Formula & Symmetry & Case & Theory & Volume [Å³/atom] & observed \\
\hline
CaFe2Si2 & I4/mmm & - & SOGGA11 & 16 & - \\
TiWAlC & P$\bar{6}$m2, No. 187 & - & r²SCAN & 13 & - \\
Pt$_3$Pd$_2$In & Fddd, No. 70 & pressure: 10 GPa & GGA-PBEsol & 15 & - \\
Nb$_2$V$_2$C$_3$ & C2/m, No. 12 & - & GGA-PBEsol & 11 & - \\
Bi$_4$As$_2$Se$_3$ & P$\bar{3}$m1, No. 164 & - & r2SCAN+D3(BJ) & 28 & - \\
Cs$_2$YScSe$_4$ & P$\bar{3}$m1, No. 164 & - & r²SCAN & 31 & - \\
Hf$_5$Au$_3$ & P4/mmm, No. 123 & - & GGA-PBEsol & 20 & - \\
Sr$_2$LaFe$_3$O$_9$ & P$\bar{3}$m1, No. 164 & -0.5% (0001) biaxial strain & SevenNet-l3i5 (machine-learned potential) & 12 & - \\
BAl3Sb2As2 & Cmm2 & - & r²SCAN & 23 & - \\
Hf$_5$Al$_2$N$_3$ & R$\bar{3}$m, No. 166 & under uniaxial strain of -0.5% in the [11$\bar{2}$0] direction & PET-MAD-S 1.6 (machine-learned potential) & 15 & - \\
CrPt$_4$CoP & P4/mmm, No. 123 & - & PET-OMat-S (machine-learned potential) & 15 & - \\
SnGe$_5$Se$_{12}$ & C2, No. 5 & under uniaxial strain of +1% in the [100] direction & GGA-PBEsol & 30 & - \\
Pt$_2$NiPdGe$_2$ & P$\bar{4}$m2, No. 115 & - & GGA-PBEsol & 14 & - \\
NaLiInGaS$_4$ & C2, No. 5 & - & GGA-PBEsol & 23 & - \\
Zr4Te5S & C2/m & - & GGA-PBEsol & 25 & - \\
hexagonal Ni2In & P63/mmc & - & PET-OMat-S (machine-learned potential) & 14 & volume 13.56 Å³/atom (diffraction) \\
PdCoSn$_6$ & R$\bar{3}$, No. 148 & - & r²SCAN & 24 & - \\
Y$_2$Pt$_2$In & P4/mbm, No. 127 & - & GGA-PBEsol & 21 & - \\
Zn$_2$PtO$_4$ & Cmmm, No. 65 & - & MACE-MPA-0 (machine-learned potential) & 12 & - \\
Nb$_4$Ru$_5$Cu & C2/m, No. 12 & - & r²SCAN & 15 & - \\
Na2ThAs2 & P-3m1 & - & GGA-PBEsol & 26 & - \\
Cd4S3Te & Cmmm & - & r²SCAN & 22 & - \\
wurtzite AlAs & P63mc & +1% uniaxial strain along [0001] & rVV10 & 24 & unstrained AlAs (F-43m): volume 22.67 Å³/atom (diffraction) \\
CaLaMg & I4mm, No. 107 & - & rMS-RPBEl & 35 & - \\